Simulation summary

## tetragonal AgCuIn4 (I422, tetragonal), Li_{Ag}, site fraction 1/4
DFT-PBE results
DOS within ~0.4 eV of EF: 0.375 states/eV per atom

## tetragonal Ru2Al3 (I4/mmm, tetragonal)
LAK results
DOS within ~0.4 eV of EF: 0.261 states/eV per atom

## SnPbGe6S3Se5, sheet
DFT-PBEsol results
hole conductivity effective mass (directional harmonic mean): 0.390 mₑ

## TaSiC2 (R3m), (11-20) surface, 9.6 Å film
DFT-PBE results
vacuum work function: 4.00 eV

## orthorhombic Hf3ZrN4 (Imm2, orthorhombic)
DFT-PBE results
DOS within ~0.4 eV of EF: 0.237 states/eV per atom

## trigonal HfZrTiN3 (P3m1, trigonal), neutral V_{N} (next to 3 Ti and 3 Zr), supercell size: 24 atoms, reference: pure elements
MACE-MPA-0 (machine-learned potential) results
formation enthalpy: 2.80 eV

## tetragonal Au2Pb (I4_1/amd, tetragonal), neutral V_{Pb}, 24-atom supercell at -0.8% equibiaxial strain parallel to (001), Pb-rich growth conditions
DFT (LDA) results
remark: doubtful: it includes the strain energy of another functional's geometry
formation enthalpy: 1.09 eV

## wurtzite AlN (P63mc), (10-10) surface, 10.8 Å film
DFT-PBEsol results
ionisation energy: 5.71 eV
experiment: AlN (P63mc): ionisation energy 9.5 eV (air-exposed epitaxial film, unchanged after sputter and anneal, synchrotron ARUPS)

## tetragonal Hf2VRh(110) slab (P4/mmm, tetragonal), slab thickness = 6.8 Å
DFT (r2SCAN) results
vacuum work function: 4.36 eV

## triclinic Fe2Pt2NiPd (P1, triclinic)
DFT-PBE results
V/N: 13.8 Å³ per atom

## cubic SrF2 (Fm-3m)
DFT-PBE results
calculated Eg: 7.06 eV

## monoclinic MnCdV2O7 (C2, monoclinic)
r2SCAN+rVV10 results
calculated Eg: 1.03 eV

## rhombohedral ZnS(11-20) slab (R3m, rhombohedral), slab thickness = 5.8 Å
PBEsol+D3(BJ) results
calculated Eg: 2.97 eV
experiment: bulk ZnS (F-43m): band gap 3.7 eV (295 K, optical transmission)

## Sn2SSe3 (P3m1), Bi substituting for S, 1 in 4
PBEsol+D3(BJ) results
remark: doubtful: it includes the strain energy of another functional's geometry
ΔE_sub: 1.33 eV

## trigonal MgHgSeTe(11-20) slab (P3m1, trigonal), slab thickness = 6.7 Å
revTPSS results
remark: doubtful: it includes the strain energy of another functional's geometry
surface formation energy: 0.20 J/m2

## hexagonal Zr2AlN(10-10) slab (P6_3/mmc, hexagonal), slab thickness = 11.2 Å
PET-OMat-S (machine-learned potential) results
surface formation energy: 1.95 J/m2

## GaAlAsBi (R3m), Zn substituting for Ga, 1 in 7
PET-OMAD-S (machine-learned potential) results
ΔE_sub: 0.21 eV

## trigonal PdAgCuIn(11-20) slab (P3m1, trigonal), slab thickness = 6.1 Å
PW91 results
remark: doubtful: it includes the strain energy of another functional's geometry
surface formation energy: 0.86 J/m2

## triclinic CuC2N2S2 (P-1, triclinic)
DFT-PBEsol results
remark: not the ground state; doubtful: the run may have ended in a false, metastable or unconverged electronic or spin state
DOS within ~0.2 eV of EF: 0.492 states/eV per atom
maximum local spin moment: 0.000 Bohr magnetons
experiment: ordered moment 0.3 μB (triclinic chain structure, for Cu, 1.4 K, powder neutron diffraction)

## LaO (Fm-3m), (110) surface, 7.2 Å film
DFT-PBE results
remark: doubtful: it includes the strain energy of another functional's geometry
surface formation energy: 1.24 J/m2

## cubic Si7C (P-43m, cubic), neutral Si_{C}, supercell of 32 atoms
DFT-PBEsol results
DOS within ~0.4 eV of EF: 0.066 states/eV per atom

## SnGe5 (P3m1)
PET-MAD-S 1.6 (machine-learned potential) results
V/N: 25.1 Å³ per atom

## fcc La (Fm-3m, cubic)
RPBE results
V/N: 38.9 Å³ per atom
experiment: volume 37.13 Å³/atom (diffraction)

## rhombohedral Bi2SSeTe (R3m, rhombohedral), free-standing 2D crystal, thickness 1 layer
DFT (r2SCAN) results
remark: doubtful
ionisation energy: 6.18 eV

## L12 CuNi3(111) slab, slab thickness = 8.1 Å
DFT-PBEsol results
surface formation energy: 2.15 J/m2

## tetragonal HfZrCu(100) slab (I4mm, tetragonal), slab thickness = 9.5 Å
DFT-PBE results
DOS within ~0.2 eV of EF: 0.974 states/eV per atom

## trigonal Ga3AlSb4(11-20) slab (P3m1, trigonal), slab thickness = 6.5 Å
DFT-PBEsol results
E_vac − E_CBM: 4.54 eV

## orthorhombic Pt2GaSb(100) slab (Pmn2_1, orthorhombic), slab thickness = 7.6 Å
DFT-PBE results
remark: doubtful: it includes the strain energy of another functional's geometry
surface formation energy: 0.93 J/m2

## rhombohedral Zn5Se2Te3(11-20) slab (R3m, rhombohedral), slab thickness = 8.4 Å
DFT-PBEsol results
E_vac − E_CBM: 3.59 eV

## rhombohedral In2TeSe (R3m, rhombohedral)
MACE-MPA-0+D3(BJ) (machine-learned potential) results
V/N: 32.6 Å³ per atom

## hexagonal HfTe2 (P6_3mc, hexagonal), free-standing 2D crystal, 2L
DFT (LDA) results
calculated Eg: 0.00 eV

## NbSe2 (P63/mmc), sheet, 4 layers
rev-vdW-DF2 results
DOS within ~0.2 eV of EF: 0.909 states/eV per atom